Calculated properties

| formula | space group | case | functional | remark | result | measured |
|---|---|---|---|---|---|---|
| post-perovskite MgSiO$_3$ | - | niobium-on-magnesium substitution, 1 in 12 | HSE06 | - | unit-cell parameter a 2.684 Å; b lattice parameter 9.229 Å; cell parameter along the c axis 6.653 Å; mean distance between the dopant and its 8 nearest neighbours 2.268 Å; ΔV/V (per-atom volumes) 1.898 % | - |
| V4AgTe8 | F-43m | (001) surface, 16.3 Å film | HSE06 | - | electron work function 5.3 eV | - |
| Y$_3$Pt$_2$Ni | P2$_1$/m | calcium-on-yttrium substitution (next to 1 Ni and 6 Pt), 1 in 12 | BEEF-vdW | doubtful: it includes the strain energy of another functional's geometry | substitution energy 0.7 eV | - |
| HCoOCl | P63mc | (11-20) surface, 6.6 Å film | GGA-PBEsol | - | ionization potential 5.4 eV | - |
| La$_8$Ir$_3$Te$_4$Se | R$\bar{3}$m | neutral lanthanum self-interstitial, 32-atom cell, from the pure elements | r2SCAN+rVV10+SOC | doubtful: it includes the strain energy of another functional's geometry | E$_{form}$ 2.3 eV | - |
| Ni2Mo3O8 | P63mc | Bi substituting for Ni (6-fold site), 1 in 4 | TASK | doubtful: the cells may differ in a second way, such as a distortion that only some of them made, so their differences needn't come from the stated change | largest on-site spin moment 1.655 Bohr magnetons | - |
| Rb$_3$IrO$_4$ | I4/mmm | chlorine-on-oxygen substitution, 6.25% Cl | GGA-PBEsol | - | density of states within about 0.4 eV of the Fermi energy 0.400 states/eV per atom; near-E$_F$ spin polarization 62.54 %; net magnetic moment of the simulation cell (spin only) 7 Bohr magnetons; largest on-site spin moment 0.782 Bohr magnetons | - |
| InAl$_4$N$_5$ | Imm2 | - | DD-RSH-CAM | - | calculated maximum gap around the Fermi energy 4.062 eV; calculated HOMO-LUMO energy gap ΔE$_{HL}$ 4.062 eV | Al0.8In0.2N (alloy, P63mc): band gap = 4.44 eV (film, in the basal plane, 300 K, spectroscopic ellipsometry) |
| SrYGa$_4$ | I$\bar{4}$m2 | - | GGA-PBEsol | - | c$_{33}$ 148.8 GPa; c$_{44}$ 45.47 GPa; VRH Poisson's ratio 0.244; polycrystalline longitudinal elastic wave velocity v$_l$ 4.546 km s⁻¹; shear sound speed (polycrystalline) 2.646 km s⁻¹; Debye characteristic temperature from elastic data 311.2 K | - |
| Zr$_3$N$_2$S | P6$_3$/mmc | - | LDA | - | density of states within about 0.4 eV of the Fermi energy 0.304 states/eV per atom | - |
| Co2Pt | - | (001) film, about 11 Å thick, with Ni for the outermost Co | LDA | - | net spin moment 1.1 μ_B/atom | - |
| (100) TiVO$_4$ surface | Pmma | 3.8 Å film | GGA-PBEsol | doubtful | γ$_{surf}$ 0.5 J/m^2 | - |
| Sr$_3$Cd$_2$P$_4$ | C2/m | - | r2SCAN+D3(BJ)-ATM | - | V/N 24 Å³/atom | - |
| (110) CoAg$_3$Zn$_4$ surface | P4/mmm | 10.1 Å film | HISS | doubtful: it includes the strain energy of another functional's geometry | γ$_{surf}$ 1.3 J/m^2 | - |
| Mn3B2 | P4/mbm | neutral B vacancy, 40-atom cell | HSE06 | doubtful | net magnetic moment of the simulation cell (spin only) 69.67 Bohr magnetons | - |
| Hf$_2$ZrV$_2$Se$_{10}$ | C2/m | two-dimensional crystal, 1 layer | LDA | doubtful: it includes the strain energy of another functional's geometry | ΔH$_f$ -1.0 eV per atom | - |